First-principles data

r2SCAN gives the Ta<sub>In</sub> defect in fluorite-type In<sub>2</sub>Pt (6.25% Ta) an a of 6.397 Å, a ⟨d<sub>NN</sub>⟩ (dopant site, 4-fold coordination) of 2.604 Å and a change in average atomic volume of -0.320 %.
r2SCAN gives hexagonal Ta<sub>5</sub>CN<sub>4</sub> in P-6m2 an a of 2.957 Å and a cell length c of 14.39 Å.
r2SCAN predicts that the Sn<sub>Ge</sub> defect in tetragonal cobalt aluminum germanide CoAlGe in P4/nmm (1 in 8) has an a of 3.956 Å, a cell length c of 5.519 Å, a ⟨d<sub>NN</sub>⟩ (dopant site, 10-fold coordination) of 2.734 Å and a change in average atomic volume of 2.337 %.
rVV10 predicts that Se substituting for S (next to 2 Hf and 1 Zr) in HfZr2S3Te3 in P1 (1 in 12) has an a of 3.821 Å, a lattice constant b of 6.528 Å, a cell length c of 10.15 Å, a ⟨d<sub>NN</sub>⟩ (dopant site, 3-fold coordination) of 2.704 Å and a change in average atomic volume of 0.380 %.
HSE06 gives SnPtO4 in I41md an a of 6.547 Å, a cell length c of 6.356 Å, a theoretical density of 9.210 g cm⁻³, a mean nearest-neighbour distance of 1.998 Å and a shortest interatomic distance d<sub>min</sub> of 1.980 Å.
r2SCAN predicts that Cl substituting for S (site 2 of 10) in CuZn3InS5 in P1 (5% Cl) has an a of 6.339 Å, a lattice constant b of 6.713 Å, a cell length c of 10.18 Å, a ⟨d<sub>NN</sub>⟩ (dopant site, 4-fold coordination) of 2.622 Å and a change in average atomic volume of 1.222 %.
r2SCAN predicts that SrZn2InGa in I4mm has an a of 4.423 Å and a cell length c of 11.29 Å.
r2SCAN predicts that the Cd<sub>Si</sub> defect in hafnon (HfSiO<sub>4</sub>) (1 in 6) has an a of 6.612 Å, a cell length c of 6.069 Å, a ⟨d<sub>NN</sub>⟩ (dopant site, 4-fold coordination) of 2.135 Å and a change in average atomic volume of 3.477 %.
PBEsol gives FeCoAl2 in P4/mmm an a of 4.017 Å and a cell length c of 2.815 Å.
r2SCAN gives the In<sub>Mn</sub> defect in orthorhombic MnAl<sub>6</sub> intermetallic in Cmcm (1 in 4) an a of 7.471 Å, a lattice constant b of 6.611 Å, a cell length c of 8.917 Å, a ⟨d<sub>NN</sub>⟩ (dopant site, 10-fold coordination) of 2.804 Å and a change in average atomic volume of 5.272 %.
r2SCAN gives the Si<sub>Al</sub> defect in hexagonal zirconium aluminum antimonide Zr<sub>5</sub>AlSb<sub>3</sub> in P6<sub>3</sub>/mcm (1 in 4) an a of 8.680 Å, a cell length c of 5.838 Å, a ⟨d<sub>NN</sub>⟩ (dopant site, 8-fold coordination) of 2.758 Å and a change in average atomic volume of -0.313 %.
r2SCAN+D3(BJ) gives CdI2-type ZrTe<sub>2</sub> an a of 3.986 Å and a cell length c of 6.720 Å. As measured, it has a = 3.95, c = 6.63 Å (octahedral coordination).
r2SCAN gives the Bi<sub>Te</sub> defect in tetragonal Sr<sub>2</sub>OTe in P4/nmm (1 in 8) an a of 4.804 Å, a cell length c of 9.502 Å, a ⟨d<sub>NN</sub>⟩ (dopant site, 14-fold coordination) of 3.704 Å and a change in average atomic volume of 0.591 %.
r2SCAN predicts that cubic Mg<sub>2</sub>Ge has an a of 6.367 Å, a theoretical density of 3.120 g cm⁻³, a mean nearest-neighbour distance of 2.757 Å and a shortest interatomic distance d<sub>min</sub> of 2.757 Å. Measurements on Mg2Ge (Fm-3m) find a = 6.392 Å (fluorite type (C1)) and a density of 3.09 g/cm³ (cubic).
PBEsol gives Ag2SeO3 in P21/c an a of 4.785 Å, a lattice constant b of 9.675 Å, a cell length c of 7.311 Å and an angle β between the conventional lattice vectors a and c of 92.08 degrees. When Ag2SeO3 (P21/c) is measured, a = 4.854, b = 10.332, c = 6.956 Å (diffraction, on the paper's own axes).
r2SCAN gives the Ga<sub>Pd</sub> defect in A15 PdV<sub>3</sub> (12.5% Ga) an a of 4.776 Å, a ⟨d<sub>NN</sub>⟩ (dopant site, 12-fold coordination) of 2.629 Å and a change in average atomic volume of -0.343 %.